Simulation summary

Cs₃La₃S₃Te₂Se (space group Cm, monoclinic) was studied in DFT (r2SCAN) (remark: without LO-TO splitting), where its maximum zone-center phonon frequency (no LO-TO splitting) equals 210 cm⁻¹. barium stannate (BaSnO₃) (space group R3̄, rhombohedral) was studied in DFT (PBEsol) (remark: without LO-TO splitting), where its maximum zone-center phonon frequency (no LO-TO splitting) equals 588 cm⁻¹. When BaSnO3 (cubic perovskite, Pm-3m) is measured, the highest zone-centre phonon is 723 cm⁻¹ (single crystal, LO3 mode, flux-grown, far-IR spectroscopy). Within MACE-MPA-0 (machine-learned potential), AlB2-type chromium diboride (+2.25% shear deformation between [11̄00] and [112̄0]) (remark: without LO-TO splitting) is found to have a maximum zone-center phonon frequency (no LO-TO splitting) of 935 cm⁻¹. NiAgCu₃ (space group Imm2, orthorhombic) (-3% biaxial strain parallel to (001)) was studied in DFT (r2SCAN) (remark: without LO-TO splitting), where its maximum zone-center phonon frequency (no LO-TO splitting) equals 271 cm⁻¹. Within DFT (PBEsol), ZnPtSb (space group F4̄3m, cubic) (remark: without LO-TO splitting) is found to have a maximum zone-center phonon frequency (no LO-TO splitting) of 154 cm⁻¹. HfTa₂N (space group P4/nmm, tetragonal) was studied in DFT (PBEsol) (remark: without LO-TO splitting), where its maximum zone-center phonon frequency (no LO-TO splitting) equals 580 cm⁻¹. Within HSEsol, PdNiSn₄ (space group P4/mmm, tetragonal) (at 4 GPa) (remark: without LO-TO splitting) is found to have a maximum zone-center phonon frequency (no LO-TO splitting) of 198 cm⁻¹. Within DFT (PBEsol), Pb₄Ta₂O₉ (space group P6₃/m, hexagonal) (remark: without LO-TO splitting) is found to have a maximum zone-center phonon frequency (no LO-TO splitting) of 774 cm⁻¹. zinc oxide (ZnO) (space group F4̄3m, cubic) (-0.8% strain applied along the [110] axis) was studied in DFT (r2SCAN) (remark: without LO-TO splitting), where its maximum zone-center phonon frequency (no LO-TO splitting) equals 396 cm⁻¹. In the lab, unstrained ZnO (P63mc) shows a highest zone-centre phonon of 551.7 cm⁻¹ (single crystal, 10 K, inelastic neutron scattering). Within rVV10, HfWSe₂Te₂ (space group P3m1, trigonal) (in the unit cell of VWSe₂Te₂) (remark: without LO-TO splitting) is found to have a maximum zone-center phonon frequency (no LO-TO splitting) of 260 cm⁻¹. Within DFT (r2SCAN), FePdNi (space group I4mm, tetragonal) (remark: without LO-TO splitting) is found to have a maximum zone-center phonon frequency (no LO-TO splitting) of 273 cm⁻¹. Au₂CdSnS₃Se (space group Cm, monoclinic) was studied in HISS (remark: without LO-TO splitting), where its maximum zone-center phonon frequency (no LO-TO splitting) equals 381 cm⁻¹.